Simulation summary

According to r²SCAN, MgPdGa in I4mm has a bulk modulus B of 95 GPa.
At the r²SCAN level, Ni3PtGe4 in Pm shows a near-Fermi-level density of states (DOS, window half-width ≈ 0.2 eV) of 0.315 states/eV per atom.
At the r²SCAN level, Zn3Cu2PdSc2Hf in Amm2 (+0.75% biaxial strain in the (001) plane) shows a d_max from Sc to its first coordination shell of 3.426 Å and a lattice strain perpendicular to the (001) planes of -1.041 %.
At the GGA-PBEsol level, ScRbTe2 in R-3m shows a stiffness matrix element C33 of 59.78 GPa, a stiffness matrix element C44 of 21.90 GPa, a Poisson's ratio from the Hill-averaged bulk and shear moduli of 0.255, a longitudinal acoustic velocity (polycrystalline average) of 3.462 km/s, a transverse acoustic velocity vT in polycrystalline form of 1.987 km/s and a Debye characteristic temperature from elastic data of 205.3 K.
At the r2SCAN+D3(BJ) level, LaScH2ClI3 in P3m1 (remark: doubtful) shows an effective mass of electrons of 1.75 m0.
At the r²SCAN level, MgSbTe2Cl in C2/m shows a crystallographic density Dx of 4.650 g/cc, a mean nearest-neighbor separation of 2.779 Å, an a of 14.43 Å, a b of 4.077 Å, a lattice parameter c of 10.67 Å and a conventional unit cell angle β of 96.12 °.
According to PBEsol0, BiAuTe in C2/c (+0.8% biaxial strain in the (001) plane) has an atomic volume of 28.3 Å3/atom.
According to WC, LiK2Rb3P2 in R-3m (remark: doubtful) has a hole eff. mass (directional harmonic avg.) of 1.532 m0.
In experiments on UAsTe (I4/mmm), the ordered moment is 1.59 μB (for U, 4.2 K, neutron powder diffraction). According to MVS, UAsTe in I4/mmm has a near-Fermi-level density of states (DOS, window half-width ≈ 0.2 eV) of 1.282 states/eV per atom, a spin polarization ratio near the Fermi energy of 86.75 % and a maximum site-projected spin moment of 2.389 Bohr magnetons.
At the GGA-PBEsol level, PbB2Se4 in I422 shows an atomic volume of 21.5 Å3/atom.
According to rev-vdW-DF2, ZrSn2Se5Te in P3m1 has a formation energy of -0.62 eV per atom.
Experimentally, BS (rhombohedral layered r-BS, R-3m) has a band gap of 3.1 eV (powder, 300 K, UV-visible absorption spectroscopy). According to HSE06, BS in P6_3mc has a calculated bandgap energy of 0.00 eV.
According to r²SCAN, GaPd2Mn in Fm-3m has a magnetization M of 1.09 Bohr magnetons per atom.
At the r²SCAN level, Ti2Si5C7 in R3m (remark: doubtful) shows a hole eff. mass (directional harmonic avg.) of 0.903 m0.
At the MACE-MPA-0 (machine-learned potential) level, TiAl2N3 in Cmmm shows a Hill-averaged shear modulus GH of 143.4 GPa, a Young's modulus (Voigt–Reuss–Hill average) of 358.5 GPa, a Poisson's ratio from the Hill-averaged bulk and shear moduli of 0.249, a longitudinal acoustic velocity (polycrystalline average) of 9.835 km/s, a transverse acoustic velocity vT in polycrystalline form of 5.682 km/s and a Debye characteristic temperature from elastic data of 904.2 K.
According to r²SCAN, Mn2KF7 in Cmmm has a formation energy of -2.86 eV per atom.
At the MACE-MPA-0 (machine-learned potential) level, CoAgRu6 in P2/m shows a bulk modulus B of 249 GPa.
At the rev-vdW-DF2 level, ZnPt4Fe in P4/mmm shows a near-Fermi-level density of states (DOS, window half-width ≈ 0.2 eV) of 0.614 states/eV per atom, a spin polarization ratio near the Fermi energy of -15.37 % and a maximum site-projected spin moment of 2.883 Bohr magnetons.
At the HSE06 level, SnPt4Sc5 in P4/mmm (remark: doubtful: it includes the strain energy of another functional's geometry) shows a formation energy of -1.22 eV per atom.
According to r²SCAN, AuAgPt8 in P2/m has a calculated bandgap energy of 0.00 eV.
According to vdW-DF, SeF6 in Im-3m (at 6 GPa) (remark: without LO-TO splitting) has a highest-frequency Γ mode without LO–TO splitting of 658 cm⁻¹.
At the LDA level, Ta2PdSe6 in C2/m (on the lattice of PdV2Se6) shows a near-Fermi-level density of states (DOS, window half-width ≈ 0.2 eV) of 0.472 states/eV per atom.
According to r²SCAN, BePb4S4Te in I4/m has an effective mass of electrons of 0.26 m0.
At the r²SCAN level, Sr6CTeCl6 in P4/mmm shows an atomic volume of 31.5 Å3/atom.